Computed values

DFT (PBEsol) predicts that NaBiS2 (space group P-6m2) has a calculated band gap of 1.4 eV. In the lab, NaBiS2 (alloy, Fm-3m) shows a band gap of 1.4 eV (nanostructure, optical absorption). DFT (PBEsol) gives InCuO (space group Cmme) (remark: doubtful) a formation energy of -0.4 eV/atom. WC predicts that ordered Mg0.25Zn0.75S0.5Se0.5 (space group P3m1) has a mean electron effective mass of 0.15 m_e. DFT (PBE) predicts that GaBP2 (space group R3m) has a volume of 16 Å³/atom.